First-principles data

SCAN+rVV10 predicts that Ba$_3$CaAg$_4$Se$_2$Te$_2$F$_4$ [I4mm, tetragonal] (+1.6% biaxial strain in the (001) plane) has a total energy per atom referenced to zero strain of 1.954 meV per atom and an average in-plane stress (tensile positive) of 0.892 GPa.

DFT-PBEsol predicts that HfTi3O8 [Cm] (+2% biaxial strain in the (100) plane, other dimensions held) has a total energy per atom referenced to zero strain of 11.96 meV per atom and an average in-plane stress (tensile positive) of 7.887 GPa.

DFT-PBEsol predicts that NbRuCo [P63/mmc] has an elastic stiffness coefficient c$_{33}$ of 465.7 GPa, an elastic stiffness coefficient c$_{44}$ of 76.38 GPa, a Poisson's ratio (Voigt–Reuss–Hill average) of 0.321, a longitudinal acoustic velocity (polycrystalline average) of 6.317 km s⁻¹, a v$_t$ (polycrystal) of 3.245 km s⁻¹ and a Θ$_D$ (elastic) of 455.4 K.

Hartree-Fock gives Nb2S5 [Pnma] a median energy of optical transitions of 10.55 eV.

PET-OMat-S (machine-learned potential) predicts that Ag$_2$Te$_2$S [C2/m, monoclinic] (+3% uniaxial strain along [010]) has a mean atomic volume of 28 Å³ per atom.

DFT-HSE06 gives Ge$_3$S$_2$Te$_4$ [P3m1, trigonal] (+0.5% biaxial strain in the (0001) plane) a theoretical E$_g$ of 0.0 eV.

DFT-r2SCAN gives Hf$_3$SiO [Cmcm, orthorhombic] a density of states within about 0.2 eV of the Fermi energy of 0.257 states/eV per atom.

OFR2 gives K$_2$Ag$_2$TiS$_4$ [C2, monoclinic] (remark: doubtful: it includes the strain energy of another functional's geometry) a ΔE relative to the C222 ordered structure (100% unlike pairs) of 113.0 meV per atom.

DFT-r2SCAN predicts that Ca$_2$Au$_6$In [Fm-3m, cubic] has a density of 11.20 g cm⁻³, a mean nearest-neighbor separation of 2.807 Å, an a-axis length of 9.347 Å and a mean bond length between the Ca site and its 12 nearest neighbours of 3.320 Å.

optPBE-vdW gives C20H14N2O8 [P-1] a mean atomic volume of 10 Å³ per atom. Experiment gives it a volume of 9.84 Å³/atom (296 K, diffraction).

DFT-r2SCAN gives W$_3$Mo$_2$ [Fmmm, orthorhombic] (+0.75% uniaxial strain along [001]) a density of states within about 0.2 eV of the Fermi energy of 0.474 states/eV per atom and an axial stress under uniaxial loading (tensile positive) of 2.678 GPa.

DFT-r2SCAN predicts that AgAu$_2$CuIn$_2$ [P3m1, trigonal] (on the lattice of NiAu2CuIn2) has a density of states within about 0.2 eV of the Fermi energy of 0.212 states/eV per atom.

DFT-r2SCAN predicts that TaNbAu$_6$Zn$_4$ [P4/mmm, tetragonal] has an a-axis length of 2.960 Å, a cell length c of 44.55 Å, a density of 14.62 g cm⁻³, a mean nearest-neighbor separation of 2.775 Å, a smallest first-neighbour distance of gold of 2.749 Å and a maximum distance from Au to its first-shell neighbors of 2.960 Å.

DFT-PBEsol gives LiAgAl$_2$Sn$_2$Se$_8$ [Imm2, orthorhombic] (+1.5% uniaxial strain along [001], other dimensions held) a photon energy at which the absorption coefficient reaches 10 μm⁻¹ of 2.091 eV, a reflectance at 589 nm of 29.53 %, a real part of the complex refractive index at 589 nm of 3.306, an absorption index k at 589 nm of 0.473, a real part of the complex refractive index at 193 nm of 1.603 and an absorption index k at 193 nm of 2.076.

PET-OMAD-S (machine-learned potential) predicts that Hf$_3$Zr$_2$RuN$_6$ [P3m1, trigonal] has an E$_{form}$ of -1.4 eV atom⁻¹.

B3PW91 gives C$_4$H$_9$N$_5$ [C2/c, monoclinic] (-1% biaxial strain in the (001) plane) a theoretical E$_g$ of 7.3 eV.

MVS predicts that Mn$_3$CdO$_4$ [Pmmm, orthorhombic] (remark: not the ground state) has a density of states within about 0.2 eV of the Fermi energy of 0.120 states/eV per atom, a spin polarization near the Fermi level of 100 % and a max. atomic spin moment m$_s$ of 4.577 μB.

DFT-PBEsol gives Cd6Au [R-3] (remark: without LO-TO splitting) a maximum zone-center phonon frequency (no LO-TO splitting) of 145 cm⁻¹.

LAK gives Zr3NbIn2C2 [P3m1] (remark: doubtful: it includes the strain energy of another functional's geometry) an E$_{form}$ of -0.7 eV atom⁻¹.

BEEF-vdW gives CoFe$_2$Si [Fm-3m, cubic] a density of states within about 0.2 eV of the Fermi energy of 1.337 states/eV per atom, an average Fermi velocity of 2.271 10⁵ m/s, a spin polarization near the Fermi level of -53.87 %, an elastic stiffness coefficient c$_{11}$ of 153.4 GPa, an elastic stiffness coefficient c$_{12}$ of 163.9 GPa and an elastic stiffness coefficient c$_{44}$ of 103.9 GPa.

WC gives Ca$_3$PBrCl$_2$ [P4/mmm, tetragonal] a theoretical E$_g$ of 1.5 eV.

vdW-DF-cx gives SbGaO$_2$Se [P4mm, tetragonal] (+0.75% biaxial strain in the (001) plane) a theoretical E$_g$ of 0.5 eV.

DFT-PBEsol gives LiN3 [R-3m] a mean atomic volume of 11 Å³ per atom.

r²SCAN+rVV10 gives Ti2Ir [I4/mcm] a density of states within about 0.2 eV of the Fermi energy of 1.082 states/eV per atom.